rock-salt lead monotelluride by optB88-vdW => ν (Hill average) 0.256, polycrystalline longitudinal sound velocity 3.079 km s⁻¹, transverse wave speed cT in a polycrystalline solid 1.763 km s⁻¹, Debye temperature from elastic constants 177.3 K [experiment: Poisson's ratio = 0.256 (isotropic average of measured elastic constants), longitudinal speed of sound = 2910 m/s (rock-salt, ultrasonic), transverse speed of sound = 1.61 km/s (300 K, ultrasonic pulse-echo), Debye temperature = 168 K (rocksalt, single crystal, calorimetric, thermal relaxation calorimetry)]
BN (boron nitride) (P-6m2), -3% uniaxial strain along [11-20] by rev-vdW-DF2 => E_strain 22.22 meV per atom, uniaxial stress σ (positive in tension) -27.14 GPa
Fe3Si (Fm-3m), at 10 GPa by PET-OMat-S (machine-learned potential) => volume per atom 10 Å³/atom [experiment: Fe3Si (Fm-3m) at ambient pressure: volume = 11.24 Å³/atom (diffraction)]
Hf₃ZrTiN₅ (Imm2), +4.5% shear strain between [010] and [100] by PET-OMAD-S (machine-learned potential) => E_strain 7.296 meV per atom, shear stress 4.691 GPa
Pb₃SnTi₂O₉ (P4mm) by LAK (remark: doubtful: it relaxed to a cell whose proportions differ from the given one's by over 8%) => formation energy -2.4 eV/atom
W₂SeTe₃ (P-6m2) by LDA (remark: doubtful) => harmonic average of the effective mass of holes over crystal directions 0.699 mₑ
InAlSb₂ (P3m1) by PBEsol => harmonic average of the effective mass of holes over crystal directions 0.083 mₑ
InGaSe₂ (P6₃mc), -1.5% biaxial strain in the (0001) plane by PET-OMat-S+D3(BJ) (machine-learned potential) (remark: without LO-TO splitting) => top zone-centre optical mode 268 cm^-1
NaBr (sodium bromide) (P6₃/mmc), started as P-62m by PET-MAD-S 1.6 (machine-learned potential) => modulus of rigidity (Hill average) 9.86 GPa, isotropic Young's modulus in the Voigt–Reuss–Hill (VRH) scheme 25.57 GPa, energy relative to the CsCl-type phase -87.10 meV per atom, ν (Hill average) 0.296, polycrystalline longitudinal sound velocity 3.284 km s⁻¹, transverse wave speed cT in a polycrystalline solid 1.767 km s⁻¹ [experiment: NaBr (Fm-3m): shear modulus = 12 GPa (polycrystal, 298 K), Young's modulus = 29 GPa, Poisson's ratio = 0.26; NaBr (rock salt, Fm-3m): longitudinal speed of sound = 3.357 km/s (298 K, Hill average of single-crystal elastic constants, ultrasonic pulse), transverse speed of sound = 1.928 km/s (298 K, Hill average of single-crystal elastic constants, ultrasonic pulse)]
NiAl₃ (nickel trialuminide) (R-3m) by EAM (force field) => volume per atom 14 Å³/atom
HfSi2N4 (P21/m), on the lattice of GeSi2N4 by PBE0@PBE => calculated direct gap Eg,dir 4.424 eV
InAs (F-43m), at 3 GPa by GFN1-xTB (tight binding) => volume per atom 27 Å³/atom [experiment: InAs (F-43m) at ambient pressure: volume = 27.79 Å³/atom (diffraction)]
WMo3S4Se4 (Pm), +1% biaxial strain in the (001) plane by rev-vdW-DF2 => calculated direct gap Eg,dir 0.999 eV
SnPbSi (Pm) by LAK => density of states within about 0.4 eV of the Fermi energy 0.119 states/eV per atom
SrZrCO (P3m1) by PBEsol (remark: doubtful) => average electron effective mass 0.46 mₑ
RuAsP (Pmn2₁) by r2SCAN => average electron effective mass 0.74 mₑ
Ca₂MgZn₃O₆ (R3) by PBE => formation energy -2.1 eV/atom
CsLiCu₂Cl₆ (I-4m2), at 1.5 GPa by PET-OMat-S (machine-learned potential) => volume per atom 23 Å³/atom
Hf₅C₂N₃ (R-3m) by PBEsol => density of states within about 0.2 eV of the Fermi energy 0.220 states/eV per atom
thortveitite-type zinc pyrovanadate, at 1.5 GPa by PBE => harmonic average of the effective mass of holes over crystal directions 2.073 mₑ
fluorite cadmium difluoride (Fm-3m), -4.5% uniaxial strain along [110], other dimensions held by PBEsol => uniaxial stress σ (positive in tension) -7.660 GPa
SnGe2Te3 (Immm) by HSE06 => calculated band gap 0.2 eV
KLaSn₂O₆ (P4/mmm) by MACE-MPA-0 (machine-learned potential) => modulus of rigidity (Hill average) 81.99 GPa, isotropic Young's modulus in the Voigt–Reuss–Hill (VRH) scheme 207.5 GPa, ν (Hill average) 0.266, polycrystalline longitudinal sound velocity 6.464 km s⁻¹, transverse wave speed cT in a polycrystalline solid 3.652 km s⁻¹, Debye temperature from elastic constants 504.0 K
Bi₃SbTe₆, nanosheet, +0.5% uniaxial strain along a shortest lattice vector by PBEsol => ionisation energy 5.3 eV